{"formula": "Al2SeS", "sg": "Cm", "xc": "LDA", "reciprocal of the direction-averaged inverse hole effective mass [m₀]": 0.472}
{"formula": "SnGeO4", "case": "freestanding sheet", "xc": "PBEsol", "E_vac − E_CBM [eV]": 5.48}
{"formula": "lanthanum zinc titanate", "sg": "Fm-3m", "experimental value": "La2ZnTiO6 (P21/c): band gap 3.9 eV (powder, diffuse reflectance)", "xc": "PBEsol", "calculated band-gap energy [eV]": 2.32}
{"formula": "AlScGaInO6", "sg": "R3", "case": "under uniaxial strain of +0.5% in the [0001] direction", "xc": "CHGNet 0.3.0 (machine-learned potential)", "E(ε) − E(0) [meV per atom]": 0.133, "axial stress under uniaxial loading (tensile positive) [GPa]": 0.776}
{"formula": "NbMoS3Se", "sg": "P3m1", "xc": "GFN1-xTB (tight binding)", "remark": "doubtful: it relaxed to a cell whose proportions differ from the given one's by over 8%", "electronic density of states near the Fermi level (within about 0.4 eV) [states/eV per atom]": 0.497}
{"formula": "V2TiZrN4", "sg": "P2/m", "case": "(001) biaxial strain, ε = -1.2%", "xc": "r²SCAN", "remark": "doubtful", "electronic density of states near the Fermi level (within about 0.2 eV) [states/eV per atom]": 0.505, "E(ε) − E(0) [meV per atom]": 4.852, "average of the two in-plane principal stresses (tension taken as positive) [GPa]": -6.504}
{"formula": "Ni9Fe2Mn", "sg": "P4/mmm", "case": "(110) plane strained biaxially by +3%, remaining dimensions unchanged", "xc": "SevenNet-l3i5 (machine-learned potential)", "E(ε) − E(0) [meV per atom]": 24.75, "average of the two in-plane principal stresses (tension taken as positive) [GPa]": 11.43}
{"formula": "SnGeSi4", "sg": "Imm2", "case": "(001) biaxial strain, ε = +1.5%", "xc": "HSE06@PBE", "calculated band-gap energy [eV]": 0.67}